Calculated properties

TaIrSn (F-43m) by PBE0 → calculated energy gap 2.26 eV; vs experimental value: optical gap = 2.4 eV (diffuse reflectance)
Cs2BaCaCl6 (Fm-3m) by DD-r2SCANH with spin-orbit coupling → calculated energy gap 8.43 eV
Mn3SrO4 (I-42m) by HSE06 → calculated energy gap 1.58 eV
MnAgF4 (R-3) by PBE → calculated energy gap 1.58 eV